According to PW91, the (110) facet of B2 HfOs (11.4 Å film) has a DOS within ~0.2 eV of E_F of 0.615 states/eV per atom.

At the DFT (r2SCAN) level, a (010)-oriented film of ordered CaSn0.5Ge0.5 (about 9 Å thick (on the ordered crystal's own axes), with Ba for the outermost Ca) shows a vacuum work function of 2.8 eV.

According to DFT (PBE), the P_O defect (2-fold site) in BiNbO8Si2 (I-4m2) (1 in 24) has a calculated widest gap in the density of states around E_F of 0.439 eV and a calculated gap between the highest occupied and lowest unoccupied levels of 0.057 eV.

According to MACE-MPA-0 (machine-learned potential), the neutral Li_i defect in CGeSi14 (P-4m2) (32-atom cell, from the pure elements) has an E_form of -0.1 eV.

According to DFT (PBEsol), BiGa2O6Sc (R3) has a ρ of 7.165 g/cm³, an average nearest-neighbor distance of 2.002 angstrom, a cell parameter a of 5.355 angstrom, a cell parameter along the c axis of 13.70 angstrom and a mean Ga–neighbor distance (6 nearest neighbors) of 2.015 angstrom.

At the DFT (r2SCAN) level, the (11-20) facet of C2SiTa (R3m) (9.6 Å film) shows a vacuum work function of 4.0 eV.

According to PBE+D3(BJ), rocksalt InN (remark: doubtful) has a DOS within ~0.4 eV of E_F of 0.044 states/eV per atom.

According to PBE+D3(BJ), the Nb_Ta defect (next to 3 S and 3 Se) in S2Se2TaW (P3m1) (1 in 6) has a DOS within ~0.4 eV of E_F of 0.351 states/eV per atom.

According to PW91, the (11-20) facet of AlInSe3 (R3c) (6.6 Å film) (remark: doubtful: it includes the strain energy of another functional's geometry) has a surface formation energy of 0.3 J/m2.

According to hybrid DFT (HSE06), a two-dimensional (2D) nanosheet of PtS2 (P-3m1) (4 layers) has a calculated band gap of 0.9 eV. Experimentally, PtS2 (1T layered, P-3m1) has a band gap of 1.03 eV (few layers, film, 3.8 nm, 77 K, STS).

At the DFT (PBE) level, AlAs2Ga3PSb (Pm) shows an E_mix (ref. Ga3AlAs3Sb and Ga3AlP3Sb, both R3m) of 0.935 meV/atom.

At the PBE+D3(BJ) level, the (10-10) facet of Al2In (P-3m1) (8.0 Å film) (remark: doubtful: it includes the strain energy of another functional's geometry) shows a surface formation energy of 0.8 J/m2.

At the DFT (PBE) level, AlInNSb (R3m) shows a C33 of 125.3 GPa, a C44 of 23.00 GPa, a Poisson's ratio (Voigt–Reuss–Hill average) of 0.339, a v_L (polycrystal) of 4.225 km/s, an isotropic aggregate V_S of 2.088 km/s and an elastic Debye temperature θ_D of 246.5 K.

According to MACE-MPA-0+D3(BJ) (machine-learned potential), the (11-20) surface of In2PAs (R3m) (6.4 Å film) has a surface formation energy of 0.7 J/m2.

According to HSEsol, GaInSSe (P-6m2) has a calculated widest gap in the density of states around E_F of 1.178 eV and a calculated gap between the highest occupied and lowest unoccupied levels of 1.178 eV.

At the PBE+D3(BJ) level, the neutral Ge_i defect in GeIn2O7Si (Cm) (33-atom cell, from the pure elements) (remark: doubtful: it includes the strain energy of another functional's geometry) shows an E_form of 3.4 eV.

At the PET-OMat-S (machine-learned potential) level, AlAsGaSb (R3m) (remark: without LO-TO splitting) shows a maximum zone-center phonon frequency (no LO-TO splitting) of 313 cm-1.

At the PBE+D3(BJ) level, a sheet of ZnPS3 (C2/m) (2 layers) shows an ionisation energy of 6.0 eV.

At the DFT (PBEsol) level, the neutral Ti_Sr defect (20-fold site) in LaNaO12Sr2Ti4 (P-42m) (40-atom cell, from the pure elements) (remark: doubtful: it includes the strain energy of another functional's geometry) shows an E_form of 3.6 eV.

At the SevenNet-l3i5 (machine-learned potential) level, a neutral Ta-on-Nb antisite in Li2TaNbO6 (R3) (40-atom cell, from the pure elements) shows an E_form of -1.2 eV.

According to DFT (PBEsol), the (100) facet of S2Sc2Se (I-4m2) (5.7 Å film) has an electron affinity (EA) of 5.3 eV.

According to DFT-LDA, the neutral Li_i defect in t-O2Zr (24-atom cell) (remark: doubtful: the moment doesn't fit the electron count, so bands are partly filled on this k-mesh) has a cell spin magnetic moment of 0.543 Bohr magnetons and a largest local magnetic moment (spin contribution) of 0.035 Bohr magnetons.

According to DFT (PBE), the (001) facet of theta-Al2O3 (11.0 Å film) has a surface formation energy of 1.4 J/m2. When Al2O3 (phase not stated) is measured, the mean surface energy is 0.905 J/m² (face).

According to DFT (PBE), the (010) surface of MgScGe2 (Amm2) (6.1 Å film) has a vacuum work function of 3.6 eV.